Within PET-OMat-S (machine-learned potential), rock salt YN (space group Fm3̄m, No. 225) is found to have a bulk modulus of 154 GPa.
Ca₃PbF₈ (space group Pm3̄m, No. 221) was studied in PBE, where its hole mass (harmonic mean over directions) equals 2.321 m_e, its shear modulus (Hill average) equals 31.96 GPa, its Young's modulus (Hill average) equals 83.94 GPa, its elastic constant C11 equals 136.5 GPa and its elastic constant C12 equals 44.24 GPa.
Zn₄S₃O (space group Cm, No. 8) (+2.4% (010) biaxial strain, out-of-plane dimension fixed) was studied in PBEsol+D3, where its hole mass (harmonic mean over directions) equals 0.379 m_e, its energy relative to the unstrained cell equals 12.16 meV/atom and its mean in-plane stress, positive in tension equals 4.527 GPa.
6H-SiC (space group P63mc) (+2% biaxial strain in the (0001) plane, other dimensions held) was studied in PBEsol (remark: doubtful), where its energy relative to the unstrained cell equals 14.90 meV/atom.
Within PBEsol, InAlS₃ (space group R3̄, No. 148) is found to have a lowest optical phonon at the zone centre (negative if imaginary) of 74.29 cm⁻¹.
ilmenite-type MgSiO₃ (-3% equibiaxial strain in (0001)) was studied in PBE, where its energy relative to the unstrained cell equals 28.84 meV/atom and its mean in-plane stress, positive in tension equals -17.33 GPa.
Within HSE06, Al₂TeSe (space group P6̄m2, No. 187) (strained +3% in shear between [112̄0] and [0001]) is found to have a calculated band gap of 1.43 eV.
Within r²SCAN, GePS₃ (space group Pc, No. 7) (lattice fixed to that of SnPS₃) is found to have a mean electron effective mass of 0.80 electron masses.
Within PET-OMAD-S (machine-learned potential), rutile GeO₂ (space group P4₂/mnm, No. 136) (-3.6% strain along [001], no Poisson relaxation) (remark: without LO-TO splitting) is found to have a highest zone-center phonon frequency of 851 cm⁻¹. Measurements on unstrained GeO2 (rutile-type, P42/mnm) find a highest zone-centre phonon of 873 cm⁻¹ (300 K, micro-Raman spectroscopy).
Within revPBE+D3, wurtzite ZnS (space group P63mc) (+2% biaxial strain in the (10-10) plane, other dimensions held) is found to have an energy relative to the unstrained cell of 8.981 meV/atom and a mean in-plane stress, positive in tension of 3.339 GPa.
Within GFN1-xTB (tight binding), B₂NP (space group P6̄m2, No. 187) (remark: doubtful: it relaxed to a cell whose proportions differ from the given one's by over 8%) is found to have a lowest optical phonon at the zone centre (negative if imaginary) of -473.9 cm⁻¹.
Within PBEsol, MnCoGe (space group P63/mmc) (+2% biaxial strain in the (0001) plane, other dimensions held) is found to have a net magnetic moment of 1.00 μB per atom. Measurements on unstrained MnCoGe (Ni2In type, P63/mmc) find a saturation moment per atom of 0.9 μB.
Within PBE, FeNiAs8 (space group C2/c) is found to have a net magnetic moment of 0.00 μB per atom.
ZnGeN₂ (space group P3m1, No. 156) was studied in PET-OMat-S+D3(BJ) (machine-learned potential), where its formation energy equals -0.15 eV per atom.
ZrSiC2 (space group P3m1) was studied in PBE, where its calculated band gap equals 0.81 eV.
Within vdW-DF-cx, AgCuAu₂Sn₂ (space group Immm, No. 71) (-2% equibiaxial strain in (010)) (remark: doubtful: it relaxed to a cell whose proportions differ from the given one's by over 8%) is found to have a density of states within about 0.2 eV of the Fermi level of 0.333 states/eV per atom, an energy relative to the unstrained cell of 5.882 meV/atom and a mean in-plane stress, positive in tension of -2.400 GPa.
Within PBE, MoW (space group Cmmm, No. 65) is found to have a density of states within about 0.2 eV of the Fermi level of 0.541 states/eV per atom and a mean Fermi velocity of 7.523 10⁵ m/s.
Within PBE, Cd2ZnSeTe2 (space group P3m1) is found to have a mean electron effective mass of 0.06 electron masses.
SrAg₄PbO₄ (space group C2, No. 5) was studied in LDA (remark: doubtful: it includes the strain energy of another functional's geometry), where its formation energy equals -0.99 eV per atom.
Within HSE06@PBE, Hf2ZrSnSe8 (space group I-42m) is found to have a calculated smallest direct gap of 1.662 eV.
Within r²SCAN, cubic perovskite KSnI₃ (space group Pm3̄m, No. 221) (lattice fixed to that of RbSnI₃) is found to have a calculated smallest direct gap of 0.468 eV.
Within rev-vdW-DF2, GaAlB₂N₄ (space group P3m1, No. 156) is found to have a formation energy of -0.38 eV per atom.
Within PBEsol, W6RhPt (space group P4/mmm) (+2% biaxial strain in the (001) plane) is found to have a density of states within about 0.2 eV of the Fermi level of 0.911 states/eV per atom, an energy relative to the unstrained cell of 10.10 meV/atom and a mean in-plane stress, positive in tension of 4.785 GPa.
γ-WO₃ was studied in PBE (remark: doubtful), where its mean electron effective mass equals 0.35 electron masses. In experiments on it, the electron mass is 0.9 m_e (298 K, approximate value).
CdCl2-type MnCl₂ was studied in HSE06 (remark: not the ground state), where its largest spin moment on one atom equals 4.493 μB.
wurtzite AlSb (space group P63mc) (+2.25% biaxial strain in the (0001) plane) was studied in LDA (remark: doubtful), where its mean electronic relative permittivity equals 11.95. Experimentally, unstrained AlSb (F-43m) has an electronic permittivity of 10.24 (300 K).
Nb2WTiO8 (space group Pmmm) was studied in PBEsol, where its volume equals 11.2 Å³ per atom.
GeC₂O₆ (space group C222, No. 21) was studied in PBEsol, where its calculated band gap equals 4.28 eV.
SnGe₃O₈ (space group P2, No. 3) was studied in GW (G0W0@PBEsol), where its calculated band gap equals 3.39 eV.
Within r2SCAN+rVV10, GaB₅N₅Sb (space group P3m1, No. 156) is found to have a density of 4.342 g/cm³, a mean distance to the nearest neighbour of 1.731 Å, a lattice constant a of 2.657 Å, a lattice constant c of 19.74 Å and a mean distance from the Sb site to its 3 nearest neighbours of 2.589 Å.
TlNa₂AgO₂ (space group I4mm, No. 107) was studied in r2SCAN+D4, where its hole mass (harmonic mean over directions) equals 0.493 m_e.
Within WC, AuCuI2 (space group P3m1) is found to have a formation energy of -0.05 eV per atom.